GaAlO$_{3}$ in R3c
functional: HSE06 hybrid DFT
calculated minimum direct band gap: 5.981 eV
experiment: GaAlO3 (alloy, R-3c): band gap 6.45 eV (film, XPS energy-loss onset)

rhombohedral S in R-3, at 1 GPa
functional: HISS
calculated minimum direct band gap: 3.757 eV

Mg$_{2}$ZnO$_{3}$ in P$\bar{6}$m2, +2% (0001) biaxial strain, out-of-plane dimension fixed
functional: LMBJ
calculated minimum direct band gap: 4.342 eV

ordered Mg$_{0.4}$Hg$_{0.6}$Se$_{0.6}$Te$_{0.4}$ in R3m
functional: B3PW91
calculated minimum direct band gap: 0.337 eV

Sr$_{4}$SnTe$_{5}$ in I4/mmm
functional: DSH
calculated minimum direct band gap: 1.377 eV

ordered BaCaSi$_{0.5}$Ge$_{0.5}$Se$_{4}$ in Pm
functional: GAM
calculated minimum direct band gap: 1.746 eV

ordered MgS$_{0.8}$Te$_{0.2}$ in I$\bar{4}$m2, under biaxial strain of +2% in the (001) plane
functional: LDA (VWN)
calculated minimum direct band gap: 1.898 eV

stannite Ag$_{2}$ZnGeSe$_{4}$
functional: B3PW91
calculated minimum direct band gap: 1.075 eV

ordered Mg$_{0.4}$Hg$_{0.2}$Zn$_{0.4}$O in R3m, under 12 GPa
functional: r2SCAN+D3(BJ)
calculated minimum direct band gap: 0.289 eV

davemaoite (CaSiO$_{3}$) in Pm$\bar{3}$m, under biaxial strain of +4.5% in the (110) plane
functional: optPBE-vdW
calculated minimum direct band gap: 3.129 eV

TlVF$_{6}$ in R$\bar{3}$m, lattice parameters set to TlTaF$_{6}$ values
functional: GW (G0W0@r2SCAN)
calculated minimum direct band gap: 6.889 eV

ordered Sn$_{0.5}$Ge$_{0.5}$Se$_{2}$ in C2/m, under biaxial strain of +1.5% in the (100) plane
functional: HSE06+D3(BJ)
calculated minimum direct band gap: 0.933 eV